First-principles data

SiGe in Pnma, orthorhombic
functional: PBE0
calculated Eg (direct): 1.541 eV

VNb2TaO10 in Pm, monoclinic, +2% axial strain in the [010] direction
functional: HSEsol
calculated Eg (direct): 3.112 eV

cubic LaAlO3 in Pm-3m, +3% uniaxial strain along [110]
functional: WC
calculated Eg (direct): 3.196 eV
observed: unstrained LaAlO3 (R-3c): band gap 5.6 eV (single crystal, optical measurement)

marcasite RuP2, +1% axial strain in the [100] direction
functional: LDA
calculated Eg (direct): 0.948 eV

trigonal Te in P3221, +1.6% biaxial strain in the (0001) plane, other dimensions held
functional: r2SCAN+D3(BJ)
calculated Eg (direct): 0.419 eV
observed: unstrained Te (P3121): band gap 0.35 eV (300 K)

SnSi2O6 in C2, monoclinic, biaxial ε∥ = +2.4%, (100) plane
functional: SCAN
calculated Eg (direct): 4.119 eV

Ge2SSe, atomically thin sheet
functional: PBEsol
calculated Eg (direct): 1.363 eV

MoCrO6, atomically thin sheet, isotropic in-plane strain of -1%
functional: HSE06
calculated Eg (direct): 2.759 eV

Zr2LaNaO6 in P4/mmm, tetragonal
functional: LAK
calculated Eg (direct): 4.050 eV

Zn2HgS2Se in P3m1, trigonal
functional: GW (G₀W₀@PBE)
calculated Eg (direct): 1.284 eV

Al2GaInSe6 in R3, rhombohedral
functional: LAK
calculated Eg (direct): 0.949 eV

monoclinic Ag2CO3, -0.8% axial strain in the [010] direction
functional: PBEsol
calculated Eg (direct): 1.156 eV

SnGeSb4Te8 in P2/m, monoclinic, -1.5% axial strain in the [100] direction
functional: rev-vdW-DF2
calculated Eg (direct): 0.155 eV

RhLiRb2F6 in P-3m1, trigonal
functional: PBEsol
calculated Eg (direct): 2.221 eV

SnSi7C8 in Cm, monoclinic, sheared by +4.5% between the [001] and [010] axes
functional: PBE
calculated Eg (direct): 1.653 eV

HfMgO3 in I4/mcm, tetragonal
functional: LDA
calculated Eg (direct): 1.999 eV

cubic TiPbO3
functional: GW (G₀W₀@PBE)
calculated Eg (direct): 3.076 eV

ScBiO3 in P4mm, tetragonal, at p = 5 GPa
functional: AM05
calculated Eg (direct): 2.361 eV

epsilon-VPO5 in Cc, monoclinic
functional: HSE03
calculated Eg (direct): 3.005 eV

rock-salt CaSe in Fm-3m, +1.12% shear strain between [001] and [110]
functional: GW (G₀W₀@PBE)
calculated Eg (direct): 4.608 eV
observed: unstrained CaSe (NaCl type, Fm-3m): smallest direct gap 4.9 eV (single crystal, 2 K, direct gap at X point)

rhombohedral double perovskite TaBiBa2O6
functional: PBE
calculated Eg (direct): 2.619 eV
observed: TaBiBa2O6 (R-3): band gap 3.2 eV (film, 40 nm, optical absorption)

Zn2SSe in P3m1, trigonal, +0.75% axial strain in the [11-20] direction
functional: WC
calculated Eg (direct): 1.211 eV

Al2PAs in R3m, rhombohedral, biaxial ε∥ = +0.5%, (0001) plane
functional: HSE06@PBE
calculated Eg (direct): 2.941 eV

MgGeN2 in R3m, +1.5% biaxial strain in the (0001) plane
functional: PBEsol
remark: doubtful: the gap is so narrow that the bands may be crossed or inverted
calculated Eg (direct): 0.057 eV
observed: MgGeN2 (Pna21): band gap 4.28 eV (film, optical transmittance)

SbBr3 in C2/m, -2.4% uniaxial strain along [100]
functional: HSE06@PBE
calculated Eg (direct): 2.844 eV

TiZrHf2S8 in P2/m, monoclinic
functional: PBE+D3(BJ)
calculated Eg (direct): 0.322 eV

Al2In2AsPSb2 in Pmm2, orthorhombic, -4.5% uniaxial deformation along [100], cell otherwise fixed
functional: PBE0
remark: doubtful: the run may have ended in a false, metastable or unconverged electronic or spin state
calculated Eg (direct): 0.330 eV

CsCl-type RbCl, biaxial ε∥ = +0.5%, (110) plane
functional: PBEsol+SOC
calculated Eg (direct): 4.947 eV
observed: unstrained RbCl (rocksalt, Fm-3m): band gap 8.2 eV (80 K, direct, Γ15(3/2)-Γ1 interband threshold, optical absorption)

GaAs
functional: GW (G₀W₀@PBE)
calculated Eg (direct): 0.600 eV
observed: band gap 1.42 eV (zincblende, 300 K, spectroscopic ellipsometry)

HgSnS2 in P-6m2, hexagonal
functional: rev-vdW-DF2
remark: doubtful: the gap is so narrow that the bands may be crossed or inverted
calculated Eg (direct): 0.117 eV

Al3YN4 in Cmmm, orthorhombic
functional: PBE
calculated Eg (direct): 1.753 eV

NbTaAl2O8 in Cm, monoclinic, biaxial ε∥ = +3.6%, (001) plane
functional: r2SCAN+D3(BJ)-ATM
calculated Eg (direct): 4.186 eV